First-principles data

At the HISS level, V_O–Cl complex near the a-HfO2/a-In2O3 interface (2.0 Å deep in a-HfO2, measured from interface 1) (remark: one site in one model; a lower structure may be missing; includes a wider rearrangement of the stack; not checked against measurements) shows an E_reaction (passivation, Cl2 reservoir) at EF = E_midgap of amorphous In2O3, negative for exothermic of -0.33 eV and a reaction energy for passivating the defect with HCl and liberating 1/2 H2, Fermi level at the middle of the amorphous In2O3 band gap (exothermic negative) of 0.69 eV.

According to DFT-r2SCAN, Zn at the coincidence-type interphase boundary between (111)-oriented Cu and (0001)-oriented, Ta-terminated trigonal Ta2N (substitution at the most open Cu site, coverage one solute per 0.72 nm², 13 and 9 surface cells matched, relative rotation 13.9°, Ta2N strained -1.2% and -1.2%) (remark: not checked against measurements; an idealized interface, with no sites tried inside the Ta2N) has a ΔE_seg (bulk Cu substitutional reference, negative = exothermic segregation) of 0.03 eV.

At the harmonic transition-state theory on RPBE//rev-vdW-DF2 level, the reaction Ir(EtCp)(cod)* → Ir(cod)* + (EtCp)* on Al/Ir-terminated IrAl(110) (cod: 1,5-cyclooctadiene) (remark: the saddle is mainly another motion than the bond's breaking) shows a log10 of the reverse rate coefficient in s⁻¹ per surface site at 300 °C, for unit coverages of the reacting species of -11.8 and a log10 of the fraction of gas-phase collisions with the surface that lead to reaction at 300 °C of -22.4.

At the LAK + Boltzmann transport with a constant mean free path level, La3Ir2 (#148) (r²SCAN geometry) (remark: not checked against measurements; the structure isn't fully relaxed) shows a transverse Lorentz-force magnetoresistance Δρ/ρ (mean over three axes, B × MFP = 100 T nm) of 6.0 %, a transverse Lorentz-force magnetoresistance Δρ/ρ (mean over three axes, B × MFP = 1000 T nm) of 120 %, an orbital magnetoresistance with field parallel to current (average of three axes, B times mean free path = 100 T nm) of 3.9 % and an orbital magnetoresistance with field parallel to current (average of three axes, B times mean free path = 1000 T nm) of 67 %.

At the DFT-HSE06 level, the P_Si–v_Si complex in 4H-SiC (#186) (4H polytype, charge -1, spin 1, on the hexagonal site of Si and the quasi-cubic site of Si, about Cs symmetry, nucleus: Si with 4 C at 1.82 to 1.92 Å, 3.68 Å from the atom with the most spin) (remark: the isotropic part lacks core polarization) shows a ²⁹Si isotropic hyperfine coupling constant of 10.8 MHz and a ²⁹Si anisotropic hyperfine parameter b (with A∥ = a + 2b) of 0.08 MHz.

At the rev-vdW-DF2 level, CO adsorbed on bare cubic TaN(100), distorted (coverage 0.65 per nm², intact) (remark: the thin slab distorts; the surface is metastable, as it has a lower form; at best metastable, as a reacted form is lower in r2SCAN+rVV10; a bond of the surface opens) shows a d_min(C_ads-N_surf) of 1.20 Å.

According to LAK on r2SCAN geometries, Mg-doped GaAs (F-43m, 8.1×10²⁰ cm⁻³, 3.7% of Ga sites substituted) (without spin-orbit coupling, periodic arrangement of neutral dopant atoms, undoped bulk r2SCAN cell dimensions) (remark: the same calculation in HSE06 missed its lab check) has an optical band gap widening of 0.425 eV, a hole effective mass from the plasma frequency of 0.458 m₀ and a bare plasma energy of 1.56 eV.

At the B3LYP-D4/C-PCM level, the oxidation of the Ga–Sb bond in the GaSb cluster model GaCl2(H2O)-SbH2 by H2O2 in aqueous solution (reactants plus 3 explicit H2O, etchant conc. 1 M, multistep oxidative route) (remark: this method missed its lab check; B3LYP-D4 and ωB97M-V disagree, so the saddle may be misplaced; the metal has fewer neighbors than in many solids, so may react far more easily than its film; the metal may hold too few waters; ωB97M-V's barriers on metals are below measured ones) shows a ΔG at 25 °C from the lower to the upper of the two points defining the ωB97M-V barrier of 71.6 kJ mol⁻¹.

According to ωB97M-V with measured sublimation enthalpies and rev-vdW-DF2's formation energy of the solid, the reaction MoOCl4(g) + 5 SiH3Cl(g) → MoSi2(s) + 2 SiCl2(g) + SiO(g) + 5 H2(g) + 5 HCl(g) (remark: this method missed its lab check) has a 298 K reaction enthalpy of 1.80 eV.

According to DFT-r2SCAN, GaSb (#216) (remark: on a k-mesh that may miss the band edges) has a calculated band gap energy Eg of 0.38 eV. Experimentally, GaSb (F-43m) has a band gap of 0.81 eV (zincblende, 4 K).

At the B3LYP-D4/C-PCM with no outer waters level, [Ag(NH2OH)2(H2O)]⁺ dissolved in water (T-shaped, singlet, ligand bound by 2 amine N, protonated at O on N ×2; ligand, in any protonation state: hydroxylamine) shows a largest harmonic wavenumber of 3820 cm^-1.

At the RPBE//rev-vdW-DF2 level, the reaction Si(CH3)(OC(CH3)(CHC(CH3)(O)))* → acac* + SiCH3* on Co(0001) (acac: acetylacetonate) shows an activation energy (Ea) relative to the adsorbed reactant state of 0.62 eV.

At the RPBE + dilute-defect thermodynamics level, Si vacancy in CaSi (Cmcm) (remark: not checked against measurements) shows a low-T effective defect formation energy, E_f^eff, for the on-stoichiometry crystal of 1.24 eV.

At the RPBE on rescaled r2SCAN geometries level, cleavage fracture on (100) planes in NiAl (#221) (2.86 Å × 5.72 Å simulation cell, separated along a stepped cut) (remark: not checked against measurements; may be of another magnetic state) shows a relaxed work of separation W_sep for the lowest-energy structure found with r2SCAN (both surfaces combined) of 4.15 J/m².

According to r2SCAN + spin-orbit coupling, Ni3Sn4 (#12) (r2SCAN-optimized geometry with lattice parameters b < c < a) has a ρ×λ figure of merit (constant mean free path, from the isotropic average of the conductivity tensor) of 14.3 ×10⁻¹⁶ Ω m².

According to r2SCAN ΔSCF on r2SCAN+rVV10 geometries, a C atom (in a molecule with no bond to the surface; bonded to H and 2 C; one of 5 alike) of intact adsorbed PhSH on CH3-functionalized a-SiO2 with 4.1 Si-CH3 sites per nm² (coverage 0.69 × 10¹⁴ cm⁻²) (remark: its lab check passed, but had no case like this; one small patch, and a learned potential made the glass) has a C 1s BE (vs. E_vac of the adsorbate-free surface, one-point calibration to experiment) of 289.15 eV.